First-principles data

We ran DFT (LDA) on Cs$_3$YBr$_6$ [Fm$\bar{3}$m] (under 3 GPa pressure) and found that its calculated lowest direct bandgap is 4.211 eV.
When Sb$_4$AlP$_5$ [R3m] is calculated with HSEsol, the calculated lowest direct bandgap is 1.038 eV.
When ordered Mg$_{0.5}$Zn$_{0.5}$O [R$\bar{3}$m] ((0001) biaxial strain, ε = +2.25%) is calculated with DFT-PBEsol, the calculated lowest direct bandgap is 1.918 eV. Experiment gives Mg0.5Zn0.5O (alloy, P63mc) a band gap of 4.5 eV (film).
We ran PBE+D3 on ordered Ga$_{0.75}$Al$_{0.25}$P$_{0.5}$As$_{0.5}$ [Pmm2] (+2% axial strain in the [001] direction) and found that its calculated lowest direct bandgap is 0.976 eV.
When a nanosheet of MoTe$_2$ (in-plane uniaxial ε = +1.6%, ⊥ shortest lattice translation) is calculated with DFT-r2SCAN, the calculated lowest direct bandgap is 1.081 eV.
We ran GW (G₀W₀@PBE) on rock-salt NaCl [Fm-3m] (-3% uniaxial strain along [111]) and found that its calculated lowest direct bandgap is 8.044 eV. Experiment gives unstrained NaCl (Fm-3m) a band gap of 8.97 eV.
We ran DFT (LDA) on CdInS$_2$Cl [P2/m] and found that its calculated lowest direct bandgap is 0.749 eV.
When Be$_4$TeO$_7$ [F$\bar{4}$3m] ((111) biaxial strain, ε = -1.5%) is calculated with DFT-PBE, the calculated lowest direct bandgap is 1.285 eV.
When ZnGaPS [R3m] (-0.5% biaxial strain in the (0001) plane) is calculated with HSE06@PBE, the calculated lowest direct bandgap is 2.790 eV.
We ran SCAN on A-type Y2O3 [P-3m1] (on the lattice of Gd2O3) and found that its calculated lowest direct bandgap is 5.004 eV. In the lab, unstrained Y2O3 (Ia-3) shows a band gap of 5.6 eV (approximate value).
When a nanosheet of TlGaSSe is calculated with DFT-PBE, the calculated lowest direct bandgap is 0.605 eV.
We ran DFT-r2SCAN on InGaO$_3$ [Cm] and found that its calculated lowest direct bandgap is 1.946 eV. Experiment gives InGaO3 (β-Ga2O3 type, C2/m) a band gap of 3.3 eV (approximate).
We ran HSE06@PBE on CsPt$_2$Se$_3$ [R$\bar{3}$m] (under 6 GPa pressure) and found that its calculated lowest direct bandgap is 1.514 eV.
We ran DFT-HSE06 on HfP$_2$S$_6$ [Fdd2] and found that its calculated lowest direct bandgap is 3.340 eV.
We ran PBE0 on ordered Ba$_{0.5}$Ca$_{0.5}$TiO$_3$ [Fm$\bar{3}$m] and found that its calculated lowest direct bandgap is 4.054 eV.
When rutile-type SiO$_2$ is calculated with GW (G₀W₀@PBE), the calculated lowest direct bandgap is 7.553 eV. Experimentally, it has an optical gap of 8.75 eV (single crystal, 290 K, optical absorption threshold).
When Ge$_3$C$_5$ [Cm] is calculated with TASK, the calculated lowest direct bandgap is 0.304 eV.
We ran PBEsol+D3(BJ) on Zn4SSeTe2 [P-42m] and found that its calculated lowest direct bandgap is 0.866 eV.
When cubic perovskite KTaO$_3$ ((001) biaxial strain, ε = -1%) is calculated with PBE0, the calculated lowest direct bandgap is 4.856 eV. Experiment gives unstrained KTaO3 (Pm-3m) a smallest direct gap of 4.15 eV (295 K, spectroscopic ellipsometry).
We ran DFT-PBEsol on ZrWO5 [I4mm] and found that its calculated lowest direct bandgap is 1.240 eV.
We ran r2SCAN+rVV10 on CdSn$_2$SSe$_2$ [P3m1] (remark: doubtful: the gap is so narrow that the bands may be crossed or inverted) and found that its calculated lowest direct bandgap is 0.246 eV.
When Li$_2$BiNbO$_6$ [R$\bar{3}$] (under 2 GPa pressure) is calculated with DFT-HSE06, the calculated lowest direct bandgap is 2.933 eV.
When wurtzite BP [P6$_3$mc] (under 10 GPa pressure) is calculated with HSE06@PBE, the calculated lowest direct bandgap is 3.619 eV. Measurements on BP (F-43m) find a smallest direct gap of 4.25 eV (film, photo- and electroreflectance).
We ran DFT-PBE on K$_4$Sb$_2$O$_5$ [Amm2] (-1.2% axial strain in the [001] direction) (remark: doubtful: the gap is so narrow that the bands may be crossed or inverted) and found that its calculated lowest direct bandgap is 0.020 eV.